Calculated properties

With HSE06, we obtain for Fe substituting for Cu in stannite Cu2ZnGeSe4 (space group I-42m) (1 in 8) (remark: doubtful: the moment doesn't fit the electron count, so bands are partly filled on this k-mesh) a calculated widest gap near the Fermi level of 0.614 eV, a calculated gap between filled and empty levels of 0.000 eV, a net spin moment of the cell of 3.75 μB and a largest spin moment on one atom of 3.508 μB. In experiments on undoped Cu2ZnGeSe4 (I-4), the band gap is 1.38 eV (powder, diffuse reflectance).
With HSE06, we obtain for Cd substituting for Bi in MnBiNbO5 (space group P1) (1 in 4) a calculated widest gap near the Fermi level of 2.612 eV, a calculated gap between filled and empty levels of 2.612 eV, a net spin moment of the cell of 1 μB and a largest spin moment on one atom of 4.372 μB.
With DSH, we obtain for Hf4Ca3SrO12 (space group Pm, no. 6) a calculated widest gap near the Fermi level of 7.539 eV and a calculated gap between filled and empty levels of 7.539 eV.
With HSE06, we obtain for YbCsS2 (space group R-3m, no. 166) (remark: 4f levels left out) a calculated widest gap near the Fermi level of 3.045 eV and a calculated gap between filled and empty levels of 3.045 eV.
With HSE06, we obtain for a tellurium dopant on a phosphorus site (next to 8 K and 3 Rb) in ordered Rb0.5K2.5P (space group P3m1, no. 156) (substitution level 1/6) a calculated widest gap near the Fermi level of 0.501 eV and a calculated gap between filled and empty levels of 0.000 eV.
With DSH, we obtain for a neutral vacancy on the oxygen sublattice (site 1 of 2) in SnIn2CdO6 (space group R3, no. 146) (30-atom supercell) a calculated widest gap near the Fermi level of 1.830 eV and a calculated gap between filled and empty levels of 1.830 eV.
Calculations on a rhodium dopant on a tantalum site (site 1 of 2) in β-TaBiO4 (substitution level 1/4) with DD-PBE0 (remark: doubtful: the moment doesn't fit the electron count, so bands are partly filled on this k-mesh) yield a calculated widest gap near the Fermi level of 1.430 eV, a calculated gap between filled and empty levels of 0.000 eV, a net spin moment of the cell of 1.5 μB and a largest spin moment on one atom of 0.604 μB. When undoped TaBiO4 (P-1) is measured, the band gap is 2.77 eV (powder, UV-visible diffuse reflectance).
Calculations on a neutral vacancy on the tellurium sublattice (site 1 of 4) in ordered ZnSe0.5Te0.5 (space group R3m, no. 160) (48-atom supercell) with HSE06 yield a calculated widest gap near the Fermi level of 1.451 eV and a calculated gap between filled and empty levels of 1.451 eV. In the lab, undoped ZnSe0.5Te0.5 (alloy, F-43m) shows a band gap of 2.3 eV.
With HSE06, we obtain for Mg2BeCd3Te6 (space group P3m1) a calculated widest gap near the Fermi level of 1.968 eV and a calculated gap between filled and empty levels of 1.968 eV.
Calculations on HfSn2Pt2S10 (space group P3m1) with GAM yield a calculated widest gap near the Fermi level of 0.552 eV and a calculated gap between filled and empty levels of 0.552 eV.
With evGW@r2SCAN, we obtain for neutral thallium on the silver site in TlAgNa2F6 (space group R3, no. 146) (40-atom supercell) a calculated widest gap near the Fermi level of 6.038 eV and a calculated gap between filled and empty levels of 6.038 eV.
Calculations on La2OSeF2 (space group R-3m, no. 166) with HSE06 yield a calculated widest gap near the Fermi level of 3.764 eV and a calculated gap between filled and empty levels of 3.764 eV.
With HISS, we obtain for a neutral vacancy on the bismuth sublattice in BiAlMg2O6 (space group R3, no. 146) (40-atom supercell) a calculated widest gap near the Fermi level of 2.149 eV, a calculated gap between filled and empty levels of 0.345 eV, a net spin moment of the cell of 5 μB and a largest spin moment on one atom of 0.773 μB.
Calculations on AgYS2 (space group P3m1, no. 156) with DD-r2SCANH yield a calculated widest gap near the Fermi level of 3.519 eV and a calculated gap between filled and empty levels of 3.519 eV.
Calculations on Au substituting for Te (site 2 of 5) in Ga7Te10 (space group R32) (1 in 20) with HSE06 yield a calculated widest gap near the Fermi level of 1.082 eV and a calculated gap between filled and empty levels of 0.000 eV.
Calculations on a sulfur dopant on a nitrogen site (site 2 of 4) in GaScY6N8 (space group R-3m, no. 166) (substitution level 1/24) with HSE06 yield a calculated widest gap near the Fermi level of 1.180 eV and a calculated gap between filled and empty levels of 0.000 eV.
Calculations on a neutral vacancy on the magnesium sublattice in VMg2O3 (space group Immm, no. 71) (48-atom supercell) with HSE06 (remark: doubtful: the result may owe much to the strain of another method's geometry) yield a calculated widest gap near the Fermi level of 0.814 eV and a calculated gap between filled and empty levels of 0.118 eV.
Calculations on a strontium dopant on a sodium site in Li3NaCs2As2 (space group Pm, no. 6) (substitution level 1/4) with PBEsol yield a calculated widest gap near the Fermi level of 0.297 eV and a calculated gap between filled and empty levels of 0.000 eV.
Calculations on a hafnium dopant on a vanadium site in tetragonal zircon VBiO4 (25% Hf-doped) with PBEsol yield a calculated widest gap near the Fermi level of 2.131 eV and a calculated gap between filled and empty levels of 0.000 eV.
With HSE06, we obtain for In16PoS15Se8 (space group Cm, no. 8) a calculated widest gap near the Fermi level of 2.376 eV and a calculated gap between filled and empty levels of 2.376 eV.
With HSE06, we obtain for a lead dopant on a tin site in SnCdPSb (space group I212121, no. 24) (substitution level 1/8) a calculated widest gap near the Fermi level of 0.270 eV and a calculated gap between filled and empty levels of 0.270 eV.
With DD-RSH-CAM, we obtain for an antimony dopant on a nitrogen site (next to 1 P) in wurtzite-derived Zn2PN3 (substitution level 1/18) a calculated widest gap near the Fermi level of 3.071 eV and a calculated gap between filled and empty levels of 3.071 eV. Experiment gives undoped Zn2PN3 (Cmc21) a band gap of 4.2 eV (powder, N K-edge X-ray emission and absorption spectroscopy).
Calculations on neutral fluorine at an interstitial site in ordered GaAs0.6Sb0.4 (space group Cm, no. 8) (30-atom supercell) with HSE06 yield a calculated widest gap near the Fermi level of 0.495 eV and a calculated gap between filled and empty levels of 0.000 eV. Experiment gives GaAs0.6Sb0.4 (alloy, F-43m) a band gap of 0.95 eV (298 K, E0 transition; flash-evaporated films and bulk samples, optical measurement).
Calculations on a hafnium dopant on an indium site in CuAu-ordered InCuS2 (substitution level 1/8) with r2SCAN+SOC yield a calculated widest gap near the Fermi level of 0.494 eV and a calculated gap between filled and empty levels of 0.000 eV. Measurements on undoped InCuS2 (chalcopyrite, I-42d) find a band gap of 1.53 eV (single crystal, 300 K, spectroscopic ellipsometry).
Calculations on InAgMg2S4 (space group Cm, no. 8) with HSE06 yield a calculated widest gap near the Fermi level of 1.736 eV and a calculated gap between filled and empty levels of 1.736 eV.
Calculations on Na substituting for Ta in ZnTa2O6 (space group P42/mnm) (1 in 8) with BLYP yield a calculated widest gap near the Fermi level of 2.530 eV and a calculated gap between filled and empty levels of 0.000 eV. In the lab, undoped ZnTa2O6 (Pbcn) shows a band gap of 4.36 eV.
Calculations on a gallium dopant on a cadmium site (site 1 of 5) in HgCd5S3Se3 (space group Cm, no. 8) (substitution level 1/15) with TM yield a calculated widest gap near the Fermi level of 0.663 eV and a calculated gap between filled and empty levels of 0.000 eV.
With B1WC, we obtain for TiBaO3 (space group C2221, no. 20) a calculated widest gap near the Fermi level of 3.446 eV and a calculated gap between filled and empty levels of 3.446 eV. Experimentally, TiBaO3 (P4mm) has a band gap of 3.55 eV (polycrystal, optical band gap).
Calculations on Ga2InPAs2 (space group Cm, no. 8) with HSE06 yield a calculated widest gap near the Fermi level of 1.202 eV and a calculated gap between filled and empty levels of 1.202 eV.
Calculations on an yttrium dopant on an indium site (site 1 of 2) in Al5GaIn2N8 (space group Cm, no. 8) (substitution level 1/4) with GW (G0W0 from PBE) yield a calculated widest gap near the Fermi level of 3.197 eV and a calculated gap between filled and empty levels of 3.197 eV.
With GW (G0W0 from PBE), we obtain for a neutral vacancy on the oxygen sublattice (site 7 of 8) in CsH5P2O8 (space group P-1, no. 2) (32-atom supercell) a calculated widest gap near the Fermi level of 8.670 eV and a calculated gap between filled and empty levels of 8.670 eV.
With HSE06, we obtain for ordered Cs0.75K0.25Cl (space group Cmmm, no. 65) a calculated widest gap near the Fermi level of 6.080 eV and a calculated gap between filled and empty levels of 6.080 eV.